DFT results

At the DFT (r2SCAN) level, tetragonal Cl2 Cs2 F4 Pt1 (space group I4/mmm) shows a mean atomic volume of 23.0 Å3/atom.
At the r2SCAN+rVV10 level, orthorhombic Ge1 O4 Pb1 Zn1 (space group Pmc21) shows a mean atomic volume of 12.8 Å3/atom.
At the r2SCAN+rVV10 level, monoclinic Ca1 Mn1 O8 Se2 (space group C2/m) shows a mean atomic volume of 13.7 Å3/atom.
At the optPBE-vdW level, AlB2-type zirconium diboride shows a mean atomic volume of 10.4 Å3/atom. Measurements on it find a volume of 10.18 Å³/atom (diffraction).